Computed values

| Compound | Symmetry | System | Functional | Result | experiment |
|---|---|---|---|---|---|
| SnGeSSe3 | P21/m | +1.5% biaxial strain in the (100) plane | r2SCAN+D3(BJ) | theoretical smallest direct gap 0.664 eV | - |
| C₂HCl₅ | Pnma | under 1.5 GPa pressure | r2SCAN+rVV10+SOC | theoretical smallest direct gap 4.696 eV | - |
| Ga₂Ca₃O₆ | I4/mmm | +1% uniaxial deformation along [100] | GW (G₀W₀@PBE) | theoretical smallest direct gap 3.976 eV; median energy of the optical transitions 10.22 eV | - |
| Ga₂B₅N₆P | R3m | ε_biax = +2% in the (0001) plane | r²SCAN | theoretical smallest direct gap 0.975 eV | - |
| orthorhombic PbCsBr₃ | Pnma | - | TASK | theoretical smallest direct gap 4.478 eV | - |
| AuBr₃ | P2₁/c | - | PBEsol+D3 | theoretical smallest direct gap 0.706 eV | - |
| Ba2SrUO6 | Fm-3m | - | GGA-PBEsol | theoretical smallest direct gap 2.315 eV | - |
| MgSnSe₂ | Pmmn | - | vdW-DF2 | theoretical smallest direct gap 1.174 eV | - |
| TaNaI₆ | C2/m | ε_biax = -2% in the (010) plane | LDA | theoretical smallest direct gap 0.984 eV | - |
| Pt₂SnS₃Se₃ | P3m1 | - | vdW-DF-C09 | theoretical smallest direct gap 0.723 eV | - |
| CdNaF₃ | R3c | +1% uniaxial deformation along [11-20] | HSE | theoretical smallest direct gap 5.513 eV; median energy of the optical transitions 15.02 eV; energy relative to the unstrained cell 0.197 meV/atom; uniaxial stress, positive in tension 0.584 GPa | - |
| Bi₂Sr₃Se₆ | R-3m | under uniaxial strain of +2.4% in the [1-100] direction, other dimensions fixed | r2SCAN+D3(BJ) | theoretical smallest direct gap 0.933 eV | - |
| C₄Se₆ | P2₁/c | - | r2SCAN0 | theoretical smallest direct gap 2.617 eV | - |
| C₁₀H₈BrN₃O₂ | P2₁/m | ε_biax = -1% in the (001) plane | GW (G₀W₀@r2SCAN) | theoretical smallest direct gap 4.864 eV | - |
| InS | I4/mmm | at 1.5 GPa | r²SCAN | theoretical smallest direct gap 1.492 eV | InS (Pnnm) at ambient pressure: smallest direct gap 2.45 eV (single crystal, 290 K, electroreflectance) |
| Ca₆SO₂F₆ | P-31m | - | HSE06+D3(BJ) | theoretical smallest direct gap 6.043 eV; hole mass (harmonic mean over directions) 2.516 m_e; shear modulus (Hill average) 46.32 GPa; Young's modulus (Hill average) 118.3 GPa; elastic constant C11 145.9 GPa; elastic constant C12 64.15 GPa | - |